Computed values

| formula | symmetry | case | functional | remark | result | experimental value |
|---|---|---|---|---|---|---|
| trigonal Mo$_{3}$Ti$_{3}$CN$_{2}$ | #157 | - | BEEF-vdW | - | theoretical band gap 0.00 eV | - |
| tetragonal HgI | #139 | - | HSE06+D3 | - | theoretical band gap 2.55 eV | band gap = 2.37 eV (at 300 K, by optical absorption, on a single crystal) |
| orthorhombic Pt$_{2}$MnZr | #47 | under biaxial strain of -0.5% in the (001) plane | PBEsol | not the ground state | net moment 0.00 μB per atom | - |
| Ba4O3 | R-3m | at 1 GPa | r2SCAN | - | lattice constant a 3.919 Å; lattice constant c 40.40 Å; density 5.538 g/cm³; mean distance to the nearest neighbour 2.672 Å; shortest distance from Ba to its first shell of neighbours 2.623 Å; longest distance from Ba to its first shell of neighbours 2.866 Å | - |
| monoclinic SnFe$_{10}$Si | #12 | - | PBEsol | - | theoretical band gap 0.00 eV | - |
| monoclinic Sn$_{2}$Ni$_{3}$Cu$_{2}$ | #12 | at 9 GPa | SevenNet-l3i5 (machine-learned potential) | - | volume 14.9 Å³ per atom | - |
| trigonal Sn$_{2}$TaSSe$_{5}$ | #156 | under biaxial strain of -0.75% in the (0001) plane | TASK | - | theoretical band gap 0.00 eV | - |
| Li3BiO4 | I-42m | - | WC | doubtful | hole mass (harmonic mean over directions) 1.045 m_e | - |